## BaRb$_{4}$As$_{2}$ (space group No. 62)
r2SCAN+rVV10 results
ΔH$_{f}$: -0.6 eV atom⁻¹

## K3V(O2)4 (space group I-42m)
DFT-r2SCAN results
density ρ: 2.88 g/cm³
energy above the lowest-energy combination of other phases: 159 meV per atom
cohesive energy (E$_{coh}$): 3.93 eV atom⁻¹

## AsOCl3 (space group Pnma)
r2SCAN+D4 results
magnetic moment per atom: 0.0 Bohr magnetons per atom

## ScLiK$_{2}$P$_{2}$ (space group No. 115)
HSEsol results
magnetic moment per atom: 0.0 Bohr magnetons per atom

## CdCaCs$_{4}$Se$_{4}$ (space group No. 50)
r2SCAN+rVV10 results
ΔH$_{f}$: -1.5 eV atom⁻¹

## BeLi$_{2}$Cl$_{4}$ (space group No. 121)
HSEsol results
calculated electronic band gap: 7.4 eV

## Ti$_{2}$Hf$_{3}$Si$_{3}$ (space group No. 193)
DFT-r2SCAN results
density ρ: 8.77 g/cm³
energy above the lowest-energy combination of other phases: -20 meV per atom
cohesive energy (E$_{coh}$): 6.17 eV atom⁻¹
DOS at E$_{F}$: 0.40 per eV per atom

## Cd$_{13}$Sb$_{10}$ (space group No. 2)
r2SCAN+rVV10 results
ΔH$_{f}$: -0.1 eV atom⁻¹

## ZnMg$_{3}$O$_{3}$F$_{2}$ (space group No. 156)
r2SCAN+rVV10 results
bulk modulus B$_{0}$: 80 GPa

## Cr$_{2}$Cs$_{9}$P$_{4}$H$_{5}$ (space group No. 12)
r2SCAN+rVV10 results
largest atomic magnetic moment: 1.93 Bohr magnetons
spontaneous magnetization: 0.00 T

## RbBe2PS (space group P3m1)
DFT-r2SCAN results
mean atomic volume: 19 Å3/atom

## UIrS3 (space group Pnma)
DFT-PBE results
largest atomic magnetic moment: 1.82 Bohr magnetons
spontaneous magnetization: 0.27 T
unsigned degree of spin polarisation at E$_{F}$: 63 %
energy of the lowest non-ferromagnetic order relative to the ferromagnetic state: 19 meV per magnetic atom

## AgRbGe$_{2}$S$_{5}$ (space group No. 17)
DFT-r2SCAN results
mean atomic volume: 24 Å3/atom

## Nb$_{2}$UB$_{6}$ (space group No. 191)
DFT-PBE results
density ρ: 9.13 g/cm³
energy above the lowest-energy combination of other phases: -68 meV per atom
cohesive energy (E$_{coh}$): 7.17 eV atom⁻¹
DOS at E$_{F}$: 0.52 per eV per atom

## ReVCl$_{6}$ (space group No. 162), element: V
r2SCAN+U+V results
mean U_LR (r2SCAN): 5.23 eV
r2SCAN linear-response inter-site V averaged over the ligands: 0.37 eV

## Ti$_{3}$N$_{4}$ (space group No. 12)
DFT-r2SCAN results
ΔH$_{f}$: -1.6 eV atom⁻¹

## ZrMn2N (space group P4/nmm)
r2SCAN+rVV10 results
mean atomic volume: 13 Å3/atom

## orthorhombic BaCl2 (space group Pnma)
DFT-r2SCAN results
magnetic moment per atom: 0.0 Bohr magnetons per atom

## Ti$_{2}$CuRb$_{2}$F$_{12}$ (space group No. 2)
r2SCAN+U results
density ρ: 3.69 g/cm³
energy above the lowest-energy combination of other phases: 29 meV per atom

## Na3LiRe4O16 (space group P2/m)
DFT-HSE06 results
magnetic moment per atom: 0.0 Bohr magnetons per atom

## Gd2Co5B2 (space group R-3m)
DFT-r2SCAN results
ΔH$_{f}$: -0.3 eV atom⁻¹

## Ta$_{2}$MgB$_{4}$C (space group No. 194)
DFT-r2SCAN results
magnetic moment per atom: 0.0 Bohr magnetons per atom

## VFeSiO$_{5}$ (space group No. 15)
PBE+U results
magnetic moment per atom: 0.4 Bohr magnetons per atom

## UScO$_{4}$ (space group No. 13)
DFT-r2SCAN results
density ρ: 7.47 g/cm³
energy above the lowest-energy combination of other phases: -9 meV per atom
cohesive energy (E$_{coh}$): 7.15 eV atom⁻¹

## K2HfSe3 (space group C2/m), no spin
DFT-r2SCAN results
ΔH$_{f}$: -1.6 eV atom⁻¹

## AlLaF$_{6}$ (space group No. 166)
DFT-HSE06 results
magnetic moment per atom: 0.0 Bohr magnetons per atom

## Li2BaMg2Si2 (space group R-3m)
DFT-PBE results
magnetic moment per atom: 0.0 Bohr magnetons per atom

## UO3 (space group C2221), no spin
DFT-r2SCAN results
mean atomic volume: 15 Å3/atom
expt.: UO3 (Pm-3m): volume 17.82 Å³/atom (diffraction)

## FeCoK$_{2}$O$_{4}$ (space group No. 7)
r2SCAN+U results
calculated electronic band gap: 1.4 eV

## NbSe$_{2}$ (space group No. 164)
r2SCAN+D4 results
mean atomic volume: 23 Å3/atom
expt.: NbSe2 (P-6m2): volume 21.56 Å³/atom (diffraction)

## CaCd2P2 (space group P-3m1)
DFT-HSE06 results
calculated electronic band gap: 1.6 eV
expt.: band gap 1.58 eV (powder, photoluminescence)

## PbO$_{4}$H$_{4}$ (space group No. 80)
r2SCAN+rVV10 results
mean atomic volume: 9 Å3/atom